Simulation summary

SrPb2Se3 (space group P-3m1) by DFT-PBEsol => hole mass (harmonic mean over directions) 0.242 m_e, shear modulus (Hill average) 28.26 GPa, Young's modulus (Hill average) 71.52 GPa, elastic constant C11 85.84 GPa, elastic constant C12 26.04 GPa
Pb4SnS4Se (space group R-3m), biaxially strained by -1% in the (0001) plane by vdW-DF-cx => volume 25.7 Å³/atom
ordered MgSe0.5Te0.5 (space group P4/mmm) by DFT-r2SCAN (remark: without LO-TO splitting) => top optical phonon 242 cm-1
Ta4VN5 (space group P-6m2) by DFT-PBEsol => density of states within about 0.2 eV of the Fermi level 0.059 states/eV per atom, shear modulus (Hill average) 255.2 GPa, Young's modulus (Hill average) 618.2 GPa, elastic constant C11 665.6 GPa, elastic constant C12 204.5 GPa, elastic constant C13 153.9 GPa
SrSnF6 (space group P312) by r²SCAN+D3(BJ)-ATM => calculated band gap 6.61 eV
ordered Ba0.25Ca0.75Te (space group P4/mmm) by DFT-PBEsol => energy of formation -1.64 eV/atom
ZnAl4Sb4S (space group R3m), +1.12% shear, axes [0001] and [1-100] by PET-OMat-S (machine-learned potential) (remark: without LO-TO splitting) => top optical phonon 421 cm-1
RbLiTe (space group P-6m2) by DFT-PBEsol => long-wavelength refractive index (mean over directions) 2.084, birefringence (extraordinary less ordinary index) -0.045
Ca2RuNiGe2 (space group P-4m2) by PET-OMat-S (machine-learned potential) => elastic constant C44 40.54 GPa, Poisson's ratio (Hill average) 0.239, longitudinal speed of sound in a polycrystal 4.605 km/s, transverse speed of sound in a polycrystal 2.696 km/s, elastic Debye temperature 328.0 K
Hf2TiS3Se3 (space group P3m1) by DFT (LDA) (remark: doubtful: it includes the strain energy of another functional's geometry) => energy of formation -1.42 eV/atom
AgAlSe2 (space group R-3m) by evGW0@r²SCAN => calculated band gap 2.15 eV; vs lab value: AgAlSe2 (I-42d): band gap = 2.5 eV
α-GeTe (space group R3m), +1% uniaxial strain along [1-100] by MACE-MPA-0 (machine-learned potential) => volume 28.7 Å³/atom; vs lab value: unstrained GeTe (Fm-3m): volume = 26.81 Å³/atom (diffraction)
ScPdNi4 (space group F-43m), -3% strain applied along the [110] axis by DFT-r2SCAN => density 8.609 g/cm³, mean distance to the nearest neighbour 2.460 Å, shortest distance from Pd to its first shell of neighbours 2.725 Å, longest distance from Pd to its first shell of neighbours 2.933 Å, mean transverse strain 0.920 %
Mg2SnO4 (space group C2/m) by r²SCAN+D3(BJ) => static permittivity 7.8; vs lab value: Mg2SnO4 (alloy, Fd-3m): static permittivity = 7.6 (microwave cavity)
Ti2V3S4Se6 (space group P3m1) by rVV10 => density 4.627 g/cm³, mean distance to the nearest neighbour 2.480 Å, lattice constant a 3.431 Å, lattice constant c 29.95 Å, mean distance from the V site to its 6 nearest neighbours 2.487 Å
scheelite-type YVO4 (space group I41/a) by DFT-PBEsol (remark: without LO-TO splitting) => top optical phonon 832 cm-1; vs lab value: highest zone-centre phonon = 829 cm⁻¹ (Raman)